Formula  Symmetry  System  Theory  Remark  Result  expt.
Na5WSbSe8  I-4m2  -  HSE06  -  calculated smallest direct gap 2.18 eV  -
MgInAlS4  Pnma  -  HSE06  -  calculated smallest direct gap 3.15 eV; calculated Eg^SOC 3.15 eV  -
Mg3Be4Te7  P21  -  HSE06  -  calculated smallest direct gap 3.34 eV  -
SnSi9  P21  -  HSE06  -  calculated smallest direct gap 1.52 eV; calculated Eg^SOC 0.93 eV  -
Li2NdCuOTeS  Pmmn  -  HSE06  4f levels left out  calculated smallest direct gap 2.74 eV  -
Ag2CdSnS4  I-4  -  HSE06  -  calculated smallest direct gap 1.47 eV; calculated Eg^SOC 1.46 eV  -
ZnBeS2  I-42d  -  HSE06  -  calculated smallest direct gap 4.12 eV  -
triclinic NbS3  -  -  HSE06  -  calculated smallest direct gap 1.40 eV  NbS3 (type II, P21/m): band gap = 0.38 eV (Peierls gap 2Δ of the charge-density-wave state)
Hf2N2Te  C2/c  -  HSE06  -  calculated smallest direct gap 2.18 eV; calculated Eg^SOC 1.98 eV; theoretical density 9.10 g/cm^3; formation energy with respect to competing phases -43 meV atom⁻¹  -
RaBi2O6  P-31m  -  HSE06  -  calculated smallest direct gap 2.82 eV; calculated Eg^SOC 2.74 eV; theoretical density 7.60 g/cm^3; formation energy with respect to competing phases -22 meV atom⁻¹  -
GeSiO4  C2/c  -  HSEsol  -  calculated smallest direct gap 6.46 eV; calculated Eg^SOC 6.27 eV; theoretical density 3.77 g/cm^3; formation energy with respect to competing phases 68 meV atom⁻¹  -
Lu15IrO24  R-3  -  HSE06  -  calculated smallest direct gap 3.57 eV; calculated Eg^SOC 3.18 eV  -
Ag2Pd7F18  P21/c  -  r²SCAN+rVV10  -  calculated smallest direct gap 0.28 eV  -
(H3O)2(N2O5)(NO3)2  P-1  -  HSE06  -  calculated smallest direct gap 5.05 eV  -
Sn2P2Se6  R-3  -  HSE06  -  calculated smallest direct gap 1.76 eV  Sn2P2Se6 (Pc): band gap = 2.0 eV (77 K)
GaAlTe2  Cm  NSP calculation  r²SCAN+rVV10  -  calculated smallest direct gap 1.64 eV  -
Pm2O3  C2/m  -  HSE06  4f levels left out  calculated smallest direct gap 5.33 eV  -
CuIn2AsTe2  I-4m2  -  HSE06  -  calculated smallest direct gap 0.63 eV; calculated Eg^SOC 0.42 eV  -
Rb3TlCu2Nb2O2Te6  P-1  -  HSE06  -  calculated smallest direct gap 1.98 eV; calculated Eg^SOC 1.90 eV  -
BeSc2GeS6  P21/c  -  HSE06  -  calculated smallest direct gap 2.60 eV; calculated Eg^SOC 2.59 eV  -
MgGaAlSnN4  I-4  -  HSE06  -  calculated smallest direct gap 2.90 eV  -
HgAu7TcSb7F48  P-1  -  HSE06  -  calculated smallest direct gap 1.89 eV  -
NaPbBi7Si6O24  P3  -  HSE06  -  calculated smallest direct gap 4.22 eV  -
CaLa2Te4  R-3m  -  HSE06  -  calculated smallest direct gap 2.34 eV  -
tetragonal scheelite BiVO4  I41/a  -  r²SCAN+U  -  calculated smallest direct gap 2.52 eV  -
Cd5Zn7Se8S4  P1  -  HSE06  -  calculated smallest direct gap 2.22 eV; calculated Eg^SOC 2.13 eV  -
GeAs  P63/mmc  -  HSE06  -  calculated smallest direct gap 1.24 eV; calculated Eg^SOC 0.57 eV  GeAs (monoclinic layered, C2/m): band gap = 0.8 eV (single crystal, 77 K, scanning tunnelling spectroscopy)
RbYO2  R-3m  -  HSE06  -  calculated smallest direct gap 5.34 eV; calculated Eg^SOC 5.14 eV  -
AlTaO4  I41md  -  HSE06  -  calculated smallest direct gap 4.31 eV; calculated Eg^SOC 4.29 eV  -
Zn2SbN3  Cc  -  r²SCAN+rVV10  -  calculated smallest direct gap 0.36 eV  Zn2SbN3 (alloy, P63mc): band gap = 1.55 eV (film, 4.25 K, near-band-edge photoluminescence)
RbSn2CN3H6Br6  R3  -  HSE06  -  calculated smallest direct gap 3.34 eV; calculated Eg^SOC 3.10 eV  -
zinc-blende YN  -  -  r2SCAN  -  calculated smallest direct gap 2.58 eV  YN (Fm-3m): smallest direct gap = 1.45 eV (powder, optical absorption edge)